Q: What does PBEsol give for Ta on the Zr site (Ta_{Zr}) (site 1 of 2) in Hf2Zr3CN4 (space group R-3m) (16.7% Ta)?
A: The near-Fermi-level density of states (DOS, window half-width ≈ 0.4 eV) is 0.295 states/eV per atom.

Q: What does PBE+D3(BJ) give for copper tin oxide (CuSnO2) (space group P4mm)?
A: The mean atomic volume is 16 Å^3/atom.

Q: What does PBE give for the (100) face of Ca-Mn-Bi compound CaMnBi2 (space group P4/nmm) (4.6 Å film) (remark: not the ground state)?
A: The magnetic moment per atom is 1.0 μ_B/atom.

Task: estimate the r²SCAN result for the (0001) face of Cu-Sn compound Cu3Sn (space group P63/mmc) (6.3 Å film) (remark: doubtful: the k-mesh, or the interpolation on it, may be too coarse).
Answer: near-Fermi-level density of states (DOS, window half-width ≈ 0.2 eV) 0.396 states/eV per atom

As measured, Si0.8Ge0.2 (alloy, amorphous) has an optical gap of 1.62 eV (film, hydrogenated (a-Si1-xGex:H), glow discharge).
Q: What does r²SCAN give for GeSi4 (space group Cm)?
A: The theoretical maximum gap around the Fermi energy is 0.757 eV and the theoretical energy separation between the highest filled and lowest empty states is 0.757 eV.

Q: What does PBEsol give for Zn substituting for In (site 3 of 4) in In5Sc3N8 (space group Cmm2) (10% Zn)?
A: The lattice constant a is 6.919 Å, the unit-cell edge length b is 6.943 Å, the c is 9.844 Å, the mean distance between the dopant and its 4 nearest neighbours is 2.052 Å and the relative variation of the volume per atom is -1.496 %.

Task: estimate the SCAN result for the (111) face of Li-Ga compound LiGa3 (space group Pm-3m) (4.6 Å film) (remark: doubtful: it includes the strain energy of another functional's geometry).
Answer: E_surf 0.6 J/m^2

Q: What does rev-vdW-DF2 give for the (001) face of karrooite (MgTi2O5) (5.1 Å film)?
A: The IP is 6.3 eV.

Q: What does PET-MAD-S 1.6 (machine-learned potential) give for the (11-20) face of Ag-Al compound AgAl (space group P-6m2) (7.4 Å film)?
A: The E_surf is 1.0 J/m^2.

Task: estimate the PBEsol result for a neutral P vacancy (site 2 of 4) in GaAlP2 (space group P1) (32-atom cell) (remark: doubtful: the moment doesn't fit the electron count, so bands are partly filled on this k-mesh).
Answer: net spin magnetization integrated over the cell 0.665 μ_B and maximum local spin moment 0.102 μ_B

Q: What does PBE give for Bi on the Sn site (Bi_{Sn}) in cubic Nb3Sn (1 in 8) (remark: doubtful: it includes the strain energy of another functional's geometry)?
A: The substitutional energy is 0.8 eV.

Q: What does PBE give for FeB-type TiSi (space group Pnma)?
A: The mean atomic volume is 15 Å^3/atom.

Task: estimate the PBEsol result for Mg2ZrO4 (space group I-42d).
Answer: theoretical maximum gap around the Fermi energy 3.616 eV and theoretical energy separation between the highest filled and lowest empty states 3.616 eV

Task: estimate the PBEsol result for Cd3SSeTe (11-20) (space group P3m1) (4.3 Å film).
Answer: E_surf 0.3 J/m^2

Q: What does LDA give for Ga on the Tl site (Ga_{Tl}) in Tl-Pb compound TlPb (space group R-3m) (25% Ga)?
A: The near-Fermi-level density of states (DOS, window half-width ≈ 0.4 eV) is 0.438 states/eV per atom.

Q: What does PBEsol give for the Ta-V-Mn compound Ta2V3Mn (space group R-3m)?
A: The near-Fermi-level density of states (DOS, window half-width ≈ 0.4 eV) is 0.607 states/eV per atom.

Task: estimate the PBEsol result for AlInGa2SbAs3 (space group Pm).
Answer: calculated density 5.116 g/cm^3, mean nearest-neighbour (NN) spacing 2.493 Å, lattice constant a 6.852 Å, unit-cell edge length b 4.149 Å, c 7.168 Å and conventional unit cell angle β 90.01 °

Task: estimate the PBEsol result for a sheet of SnGe3C4.
Answer: E_form 1.1 eV/atom

In the lab, Ni2MnGa (Fm-3m) shows an ordered moment of 2.27 μB (for Mn, 230 K, Mn on Mn site).
Task: estimate the AM05 result for the Ni-Mn-Ga compound Ni2MnGa (space group I4/mmm).
Answer: near-Fermi-level density of states (DOS, window half-width ≈ 0.2 eV) 0.519 states/eV per atom, mean magnitude of the group velocity on the Fermi surface 4.184 10⁵ m/s, near-EF spin polarization -5.92 % and maximum local spin moment 3.286 μ_B

Q: What does PBEsol give for GeSb2Se2Te2 (0001) (space group R-3m) (13.0 Å film)?
A: The mean nearest-neighbour (NN) spacing is 2.873 Å, the film thickness (nucleus to nucleus) is 10.29 Å and the minimum nearest-neighbour distance is 2.790 Å.

In experiments on HfO2 (P21/c), the band gap is 5.9 eV.
Q: What does TPSS give for polar orthorhombic HfO2 (space group Pca21)?
A: The theoretical maximum gap around the Fermi energy is 4.533 eV and the theoretical energy separation between the highest filled and lowest empty states is 4.533 eV.

Task: estimate the TPSS result for TaPO5 (space group C2/c) (remark: doubtful: it includes the strain energy of another functional's geometry).
Answer: E_form -2.6 eV/atom

Task: estimate the PBEsol result for Sn on the As site (Sn_{As}) (site 3 of 5) in Al6PAs5 (space group Cm) (1 in 10) (remark: doubtful).
Answer: net spin magnetization integrated over the cell 0.442 μ_B and maximum local spin moment 0.073 μ_B

Task: estimate the PBE result for the (100) surface of Ga3SbS4 (space group I4/mmm) (11.0 Å film).
Answer: work function φ 4.2 eV

Q: What does SevenNet-l3i5 (machine-learned potential) give for a neutral vacant Te site (Va_{Te}) (site 6 of 7) in W4SeTe7 (space group P3m1) (36-atom cell, from the pure elements) (remark: doubtful: it includes the strain energy of another functional's geometry)?
A: The energy of formation is 2.3 eV.

Task: estimate the PBEsol result for a neutral vacant Br site (Va_{Br}) in cesium silver yttrium bromide (Cs2AgYBr6) (space group Fm-3m) (30-atom cell, from the pure elements).
Answer: energy of formation 3.5 eV

Task: estimate the LDA result for the (10-10) face of cesium calcium bromide (CsCaBr3) (space group P63/mmc) (20.0 Å film).
Answer: electron affinity χ 2.3 eV

Task: estimate the HSE06 result for aluminum indium gallium oxide (AlIn2GaO6) (space group P-6m2).
Answer: theoretical maximum gap around the Fermi energy 3.240 eV and theoretical energy separation between the highest filled and lowest empty states 3.240 eV

Task: estimate the PBE result for PbSi2C3 (space group Imm2).
Answer: lattice constant a 3.273 Å, unit-cell edge length b 9.904 Å and c 4.704 Å

Q: What does MACE-MPA-0 (machine-learned potential) give for V2AlC MAX phase (space group P63/mmc)?
A: The mean atomic volume is 12 Å^3/atom.

Task: estimate the rVV10 result for Ta (space group Im-3m).
Answer: near-Fermi-level density of states (DOS, window half-width ≈ 0.4 eV) 1.239 states/eV per atom

Task: estimate the PBE result for a neutral interstitial Li atom (Li_{i}) in galena (PbS) (32-atom cell).
Answer: largest displacement of a host atom 0.323 Å